Calculated properties

Within HSE06+D3, H5NCl2 (Imm2) is found to have an average volume per atom of 14 A^3/atom. Within PBEsol, Ag3Rh3Ir6Al4 (Cm) (under 2 GPa pressure) is found to have an average volume per atom of 14 A^3/atom. Within PBEsol, WTi2IrO8 (Cmm2) (+0.75% uniaxial strain along [001]) is found to have an average volume per atom of 11 A^3/atom. Ti3S4SeTe (P3m1) (at 4 GPa) was studied in rev-vdW-DF2, where its average volume per atom equals 19 A^3/atom. V5AgC2 (Immm) was studied in PET-MAD-S 1.6 (machine-learned potential), where its average volume per atom equals 12 A^3/atom. Within r2SCAN, Zr4AuCu (I422) is found to have an average volume per atom of 20 A^3/atom. NbRhAuZn (I-4m2) was studied in BEEF-vdW, where its average volume per atom equals 16 A^3/atom. Hf3Au5 (P4/mmm) was studied in BEEF-vdW, where its average volume per atom equals 19 A^3/atom. Al2SbP (I-42d) (at 2 GPa) was studied in TPSS, where its average volume per atom equals 25 A^3/atom. Within LDA, PbSb2O6 (P-31m) (+0.75% [1-100] uniaxial strain) is found to have an average volume per atom of 15 A^3/atom. Experiment gives unstrained PbSb2O6 (P-31m) a volume of 14.54 Å³/atom (diffraction). Within PBEsol, NaAlSi (P4/nmm) is found to have an average volume per atom of 20 A^3/atom. When NaAlSi (P4/nmm) is measured, the volume is 21.03 Å³/atom (diffraction). Co3Rh2PtNi2 (Cm) was studied in PET-OMat-S (machine-learned potential), where its average volume per atom equals 12 A^3/atom. Cr3Mn (Cmcm) was studied in PBEsol, where its average volume per atom equals 11 A^3/atom. CuMoSe4 (P-1) (P-1 chemical order, 0% hetero-pairs) was studied in r2SCAN (remark: doubtful: this method may have relaxed the cell to another structure than the given one), where its average volume per atom equals 21 A^3/atom. 6H-ZnS was studied in Stillinger-Weber (force field), where its average volume per atom equals 20 A^3/atom. In the lab, ZnS (10-layer polytype, P63mc) shows a volume of 19.76 Å³/atom (diffraction). Within r2SCAN, Zr2PdCu3Al2 (P3m1) is found to have an average volume per atom of 16 A^3/atom. Within r2SCAN+D3(BJ), Nb2Sn3Se10 (C2/m) is found to have an average volume per atom of 26 A^3/atom. Within MS2, dhcp Al (P63/mmc) is found to have an average volume per atom of 16 A^3/atom. When Al (Fm-3m) is measured, the volume is 16.41 Å³/atom (diffraction). Within PBEsol, Ti4PbN2 (Cmcm) is found to have an average volume per atom of 13 A^3/atom. Within PET-MAD-S 1.6 (machine-learned potential), Lu2WMo (P4mm) (-3% biaxial strain in the (100) plane) is found to have an average volume per atom of 20 A^3/atom. C10H4Cl5NO2S (P-1) (-2% uniaxial strain along [001]) was studied in HSE06+D3(BJ), where its average volume per atom equals 15 A^3/atom. As measured, unstrained C10H4Cl5NO2S (P-1) has a volume of 15.86 Å³/atom (294 K, diffraction). Within HSE06+D3, C2H12B2N2 (P21/c) (under 6 GPa pressure) is found to have an average volume per atom of 6 A^3/atom. Measurements on C2H12B2N2 (P21/c) at ambient pressure find a volume of 7.55 Å³/atom (100 K, diffraction). SrPdS2O (Cmcm) was studied in PBEsol, where its average volume per atom equals 18 A^3/atom. delta′-Ti2N was studied in SevenNet-l3i5 (machine-learned potential), where its average volume per atom equals 13 A^3/atom. Experimentally, it has a volume of 12.58 Å³/atom (diffraction). Within r2SCAN, NbCu7 (Fm-3m) is found to have an average volume per atom of 13 A^3/atom. Within LDA, YGe2 (C2/m) is found to have an average volume per atom of 21 A^3/atom. Within LDA, BeZn3S3Se (P3m1) is found to have an average volume per atom of 18 A^3/atom. CuCd2GaTe4 (I-42m) was studied in GAM, where its average volume per atom equals 34 A^3/atom. Ge2Sb2Se5 (Cm) (+0.5% [100] uniaxial strain) was studied in r2SCAN (remark: doubtful: the cells may differ in a second way, such as a distortion that only some of them made, so their differences needn't come from the stated change), where its average volume per atom equals 27 A^3/atom. Mo3RuIrPt (Amm2) (+2.4% [001] uniaxial strain) was studied in PBEsol, where its average volume per atom equals 15 A^3/atom. Bi2O3 (P-421c) (biaxially strained by -1% in the (001) plane) was studied in r2SCAN, where its average volume per atom equals 17 A^3/atom. In the lab, unstrained Bi2O3 (P-421c) shows a volume of 16.88 Å³/atom (diffraction). Within PBEsol, TaNbW2C3 (R3m) is found to have an average volume per atom of 12 A^3/atom.